1. In2Ag2S3Se (space group C2): DFT-r2SCAN calculated E_g (direct) 0.723 eV
2. Ta2MoSe4Te2 (space group P3m1), -3.6% uniaxial strain along [11-20], other dimensions held: DFT-HSE06 mean density of states in a window of roughly ±0.2 eV centred on E_F 0.502 states/eV per atom
3. Zn3Al5 (space group Cmmm): DFT-r2SCAN electron-phonon interaction constant lambda 0.492, conduction-electron mean free path at 300 K 15.71 nm
4. CoVGe (space group F-43m): DFT (LDA) G_VRH 98.85 GPa, Young's modulus (Voigt–Reuss–Hill average) 256.3 GPa, single-crystal elastic constant C11 337.0 GPa, single-crystal elastic constant C12 146.2 GPa, single-crystal elastic constant C44 101.2 GPa
5. MoLi3O3F3 (space group R3), at 6 GPa: r2SCAN+D3(BJ)-ATM (remark: without LO-TO splitting) top zone-centre optical mode 961 cm^-1
6. double perovskite MoZnBa2O6: DFT-PBEsol (remark: without LO-TO splitting) top zone-centre optical mode 777 cm^-1; vs experiment: highest zone-centre phonon 785 cm⁻¹ (powder, Raman)
7. Sn3Ge5 (space group P-4m2): DFT-r2SCAN unit-cell edge length a 4.253 Å, c lattice constant 12.06 Å, mass density 5.473 g/cm^3, average nearest-neighbor distance 2.593 Å, d_min(Ge–first shell) 2.524 Å, first-shell Ge bond distance (max.) 2.639 Å
8. Al2K2Po3Te (space group Fmm2): DFT (LDA) harmonic mean of the directional hole effective masses 0.470 mₑ, G_VRH 14.90 GPa, Young's modulus (Voigt–Reuss–Hill average) 37.00 GPa, max. Γ phonon freq. (computed cell) 314.7 cm^-1, Poisson's ratio (Voigt–Reuss–Hill average) 0.241, polycrystalline longitudinal sound velocity 2.744 km/s
9. Y2AuO2 (space group I4/mmm): DFT-r2SCAN volume per atom 18 Å³/atom
10. lead dioxide (space group C2/m), at 12 GPa: DFT-PBEsol (remark: without LO-TO splitting) top zone-centre optical mode 569 cm^-1; vs experiment: PbO2 (P42/mnm) at ambient pressure: highest zone-centre phonon 653 cm⁻¹ (Raman)
11. BaB2SnO6 (space group R-3): DFT-PBEsol average high-frequency dielectric constant 3.304, zero-frequency electronic refractive index (directional average) 1.818, birefringence (n_e − n_o) -0.124
12. L12 InNi3, +2% uniaxial strain along [110]: DFT-r2SCAN mean density of states in a window of roughly ±0.2 eV centred on E_F 0.699 states/eV per atom, mean Fermi speed 2.909 10⁵ m/s, spin polarization near the Fermi level -63.63 %, maximum atom-resolved spin moment 0.370 μB, strain energy per atom 2.999 meV atom⁻¹, uniaxial normal stress (compression negative) 3.677 GPa
13. Hg2SrGe2 (space group I4/mmm), on the lattice of SrHg2In2: DFT-r2SCAN (remark: without LO-TO splitting) top zone-centre optical mode 108 cm^-1
14. SnC2N4 (space group Pn-3m): vdW-DF3-opt2 (remark: without LO-TO splitting) top zone-centre optical mode 2385 cm^-1
15. VNbO5 (space group Ama2), +3.6% biaxial strain in the (001) plane: DFT-HSE06 calculated electronic band gap 3.4 eV
16. PbAl2Co2Si (space group Imma): HISS net spin moment 0.2 μB/atom
17. Zn2CuZr3 (space group P4mm): vdW-DF2 volume per atom 20 Å³/atom
18. Al8Pt3Ni (space group Pm-3m): DFT-r2SCAN mass density 7.175 g/cm^3, average nearest-neighbor distance 2.478 Å, unit-cell edge length a 5.838 Å, mean bond length between the Ni site and its 8 nearest neighbours 2.452 Å
19. VTaGe4 (space group C2/m): DFT-r2SCAN mass density 9.432 g/cm^3, average nearest-neighbor distance 2.683 Å, unit-cell edge length a 8.974 Å, cell parameter along the b axis 3.320 Å, c lattice constant 6.645 Å, ∠(a, c) of the conventional cell 111.7 °
20. ZnRa2SeO6 (space group Fm-3m): revTPSS (remark: doubtful: it includes the strain energy of another functional's geometry) E_f -1.7 eV per atom
21. Sn2SiGeO8 (space group I-4m2): r2SCAN-L volume per atom 11 Å³/atom
22. BaTa2O6 (space group P-31m), -3% biaxial strain in the (11-20) plane: DFT-r2SCAN unit-cell edge length a 5.267 Å, c lattice constant 5.511 Å, mass density 7.272 g/cm^3, average nearest-neighbor distance 2.052 Å, d_min(Ta–first shell) 1.974 Å, first-shell Ta bond distance (max.) 2.000 Å; vs experiment: unstrained BaTa2O6 (hexagonal, P6/mmm): density 7.65 g/cm³ (experimental density)
23. ZrSi3C4 (space group P-4m2): DFT-r2SCAN (remark: without LO-TO splitting) top zone-centre optical mode 851 cm^-1
24. GaInSr (space group P3m1): DFT-r2SCAN (remark: doubtful: it relaxed to a cell whose proportions differ from the given one's by over 8%) E_f -0.6 eV per atom
25. Ba3O2Te (space group P-3m1): DFT-r2SCAN (remark: doubtful: two programs disagree under PBEsol) lowest zone-centre optic mode frequency (negative when imaginary) 33.06 cm^-1
26. MgCdZn3S5 (space group R3m), +2% biaxial strain in the (0001) plane: DFT-PBEsol low-frequency dielectric constant 9
27. orthorhombic perovskite yttrium indium oxide, +1.5% biaxial strain in the (001) plane: CHGNet 0.3.0+D3(BJ) (machine-learned potential) volume per atom 13 Å³/atom; vs experiment: unstrained YInO3 (P63cm): volume 13.86 Å³/atom (diffraction)
28. Ga2Al2P3As (space group P3m1): PBEsol+D3 (remark: doubtful: it includes the strain energy of another functional's geometry) E_f -0.4 eV per atom
29. CaGeF6 (space group Fm-3m): DFT-PBEsol (remark: without LO-TO splitting) top zone-centre optical mode 648 cm^-1
30. PtZr6Sb2 (space group P-62m), +1.2% biaxial strain in the (11-20) plane: DFT-r2SCAN volume per atom 22 Å³/atom
31. InSr2NaI5Br (space group P1): DFT-HSE06 (remark: doubtful: it includes the strain energy of another functional's geometry) excess enthalpy over a mechanical mixture of R3 NaSr2InBr6 and R3 NaSr2InI6 0.657 meV atom⁻¹
32. Au3SF2 (space group Immm), +1.6% uniaxial strain along [100]: r2SCAN+D3(BJ)-ATM volume per atom 17 Å³/atom